1. Ag2TcBr6 (space group R-3), sheet, 1 layer: optB88-vdW WF 5.82 eV
2. VCo5 (space group Cmmm, #65), (100) slab, thickness t = 8.7 Å: MEAM (force field) surface energy γ 2.34 J/m^2
3. B1 CrN, (001) slab, thickness t = 6.1 Å: LDA (VWN) (remark: not the ground state) total magnetic moment per atom 0.76 μB per atom
4. NaSr2Pb2B3N6 (space group Fmmm, #69): WC (remark: doubtful: it includes the strain energy of another functional's geometry) formation energy per atom -0.63 eV/atom
5. BiSeI (space group Pnma, #62), (010) slab, thickness t = 6.3 Å: r²SCAN+D3(BJ) E_vac − E_VBM 5.76 eV [expt.: BiSeI (Pnma): ionisation energy = 6.3 eV (approximate; BiOI contamination observed on sample surface)]
6. Sr3Ag2 (space group R-3, #148), Ba(Sr) (14-fold site), 11.1% Ba substitution: PBEsol mean density of states in a window of roughly ±0.4 eV centred on EF 0.782 states/eV per atom
7. CaCuAs (space group P-6m2, #187): SevenNet-0 (machine-learned potential) formation energy per atom -0.80 eV/atom
8. PtTe2 (space group P-3m1, #164), Ti(Pt), 25% Ti substitution: r²SCAN+rVV10 (remark: doubtful: the average over energy may be far from the value at the Fermi level itself, and can even change the other way) mean density of states in a window of roughly ±0.4 eV centred on EF 0.337 states/eV per atom
9. CaLaPd4Ge2 (space group P-6m2, #187), Al(Ge), 1 in every 8 substituted: HISS mean density of states in a window of roughly ±0.4 eV centred on EF 0.434 states/eV per atom
10. TaNi (space group P4/nmm, #129): HSE06 B0 230 GPa
11. ordered Zr0.5Ti0.5S2 (space group P2/m, #10), 2D slab, 1L nanosheet: rev-vdW-DF2 average electron effective mass 0.45 m₀
12. Bi2O2Se (space group I4/mmm, #139), Ga(Bi), 10% Ga substitution: mTASK calculated largest energy gap near the Fermi level 1.648 eV, calculated E_LUMO − E_HOMO 1.648 eV
13. NiCu4Al2 (space group R3m, #160), (11-20) slab, thickness t = 5.3 Å: r²SCAN+rVV10 mean density of states in a window of roughly ±0.2 eV centred on EF 0.476 states/eV per atom
14. RaMn2O3 (space group C2/m), Fe substituting for Mn, 1 in 12: LDA net magnetic moment of the simulation cell (spin only) 0.930 Bohr magnetons, maximum spin magnetic moment on a single atom 4.100 Bohr magnetons
15. LuScNiGa (space group I4/mmm, #139): vdW-DF mean density of states in a window of roughly ±0.4 eV centred on EF 0.612 states/eV per atom
16. Ta6Mo (space group R-3m, #166), W(Ta) (next to 3 Mo and 11 Ta), 1 in every 24 substituted: PBEsol+DMFT largest long-lived d-shell local moment in the paramagnetic state 0.113 Bohr magnetons, largest instantaneous d-electron local moment 1.740 Bohr magnetons
17. Sr2ZnGa2 (space group C2/m, #12), (010) slab, thickness t = 4.7 Å: r²SCAN WF 2.56 eV
18. CsSbF4 (space group C2, #5), Br(F) (1-fold site), 1 in every 16 substituted: PBEsol ΔE_sub 2.29 eV
19. RuRhAl12 (space group Amm2), neutral Al vacancy (next to 9 Al, 1 Rh and 1 Ru), 28-atom cell: BEEF-vdW mean density of states in a window of roughly ±0.4 eV centred on EF 0.298 states/eV per atom
20. Ti3CuAl2 (space group P2/m, #10), (001) slab, thickness t = 20.5 Å: vdW-DF3-opt2 mean density of states in a window of roughly ±0.2 eV centred on EF 1.104 states/eV per atom
21. PdNi2B (space group Cmcm, #63): HSE12+SOC (remark: doubtful: it relaxed to a cell whose proportions differ from the given one's by over 8%) calculated electronic band gap 0.00 eV
22. TiV2Cr (space group P4/mmm, #123): HSE06 (remark: doubtful: it includes the strain energy of another functional's geometry) formation energy per atom 0.27 eV/atom
23. ordered Ta0.5Nb0.5Ru2Rh (space group P4/mmm, #123), Ti(Nb), 1 in every 4 substituted: optB88-vdW mean density of states in a window of roughly ±0.4 eV centred on EF 0.993 states/eV per atom
24. La2RuZn4 (space group P4/nmm): PET-OMat-S (machine-learned potential) formation energy per atom -0.35 eV/atom
25. La3AuAg3 (space group Imm2): MACE-MPA-0 (machine-learned potential) B0 48 GPa
26. H2CoSO5 (space group C2/c), N substituting for O (next to 1 H and 1 S), 5% N: PBEsol (remark: doubtful) calculated largest energy gap near the Fermi level 0.786 eV
27. Li2RaSnSe4 (space group I-42m, #121): r²SCAN direction-averaged hole mass mh (harmonic mean) 0.841 m₀
28. Pd8InGa2 (space group Immm, #71), (001) slab, thickness t = 12.1 Å: HSEsol calculated electronic band gap 0.00 eV
29. NbSn3S8, Ta(Nb) in a sheet, 1 in every 4 substituted: HSE06 (remark: doubtful: it includes the strain energy of another functional's geometry) ΔE_sub -0.27 eV
30. Bi2OS2 (space group P4/nmm), P substituting for S (1-fold site), 5% P: DD-RSH-CAM (remark: doubtful) calculated largest energy gap near the Fermi level 0.758 eV [expt.: Bi2OS2 (P4/nmm): optical gap = 0.99 eV (from a Tauc plot that assumes a direct transition, at an unstated temperature, by diffuse reflectance, on a powder)]
31. Pd3NiSe4 (space group P4_2/m, #84), Bi(Pd) (site 1 of 2), 1 in every 12 substituted: HSE06 (remark: doubtful: it includes the strain energy of another functional's geometry) ΔE_sub 1.52 eV
32. Y2FeC2 (space group C2/m, #12), (001) slab, thickness t = 5.6 Å: r²SCAN (remark: doubtful: the cell isn't fully relaxed) surface energy γ 1.83 J/m^2